Calculated properties

Q: What does DFT-HSE06 give for SrMnGe (strontium manganese germanide) in P4/nmm, #129?
A: The calculated band gap is 0.29 eV.

Q: What does DFT-HSE06 give for intermetallic HfIrCuSn in F4̄3m, #216?
A: The calculated band gap is 0.62 eV.

Q: What does DFT-HSE06 give for YbMgH₄ (ytterbium magnesium hydride) in Cmc2₁, #36?
A: The calculated band gap is 1.74 eV.

Q: What does DFT-r2SCAN give for YbNiIn2 in Cmcm?
A: The calculated band gap is 0.00 eV.

Task: estimate the DFT-HSE06 result for SrMnAgP (strontium manganese silver phosphide) in P4/nmm, #129.
Answer: calculated band gap 0.00 eV

Task: estimate the DFT-HSE06 result for CsSrAsSe4 in P21/m.
Answer: calculated band gap 2.06 eV

Q: What does DFT-r2SCAN give for Cu15Ti2V3S20 in P-42m?
A: The calculated band gap is 0.00 eV.

Task: estimate the DFT-r2SCAN result for CaMgF₄ (calcium magnesium fluoride) in P4/nbm, #125.
Answer: calculated band gap 7.93 eV

Task: estimate the DFT-HSE06 result for EuCo₂Si₂ (europium cobalt silicide) in I4/mmm, #139.
Answer: calculated band gap 0.00 eV
In the lab, EuCo2Si2 (I4/mmm) shows a band gap of 0 eV (a metal, no gap).

Task: estimate the DFT-HSE06 result for phenakite-type lithium selenate.
Answer: calculated band gap 6.27 eV

Task: estimate the DFT-HSE06 result for UCmO₄ in R3̄m, #166.
Answer: calculated band gap 2.71 eV

Task: estimate the DFT-HSE06 result for LiMnSc₄S₈ (lithium manganese scandium sulfide) in Cm, #8.
Answer: calculated band gap 0.94 eV

Q: What does DFT-HSE06 give for Cl4 Cs2 F2 Ru1 in I4/mmm, #139?
A: The calculated band gap is 2.35 eV.

Q: What does DFT-HSE06 give for C₂₄H₂₄N₂O₁₂ in P1̄, #2?
A: The calculated band gap is 2.15 eV.

Task: estimate the DFT-HSE06 result for Sr2TmNbO6 in Imm2 (remark: 4f levels left out).
Answer: calculated band gap 4.54 eV

Q: What does r2SCAN+rVV10 give for CsTlAg2I4 in I222?
A: The calculated band gap is 2.55 eV.

Q: What does DFT-HSE06 give for S8 Sb3 Ta1 in R3̄m, #166?
A: The calculated band gap is 0.00 eV.

Task: estimate the DFT-HSE06 result for γ-ammonium bromide in P4/nmm, #129.
Answer: calculated band gap 5.59 eV

Task: estimate the DFT-r2SCAN result for Ta₂Co₅AlB₂ (tantalum cobalt aluminum boride) in P4/mbm, #127.
Answer: calculated band gap 0.00 eV

Task: estimate the DFT-HSE06 result for SrSnSe2 in P4/mmm.
Answer: calculated band gap 0.28 eV

Task: estimate the DFT-HSE06 result for CaY2S4 in Pnma.
Answer: calculated band gap 2.46 eV

Task: estimate the DFT-r2SCAN result for Au4InSn12 in Im-3.
Answer: calculated band gap 0.00 eV

Task: estimate the DFT-HSE06 result for C₆H₈FeN₄O₃ in P1̄, #2.
Answer: calculated band gap 3.17 eV

Q: What does DFT-HSE06 give for Er1 Na1 O6 Si2 in C2/c, #15 (remark: 4f levels left out)?
A: The calculated band gap is 6.79 eV.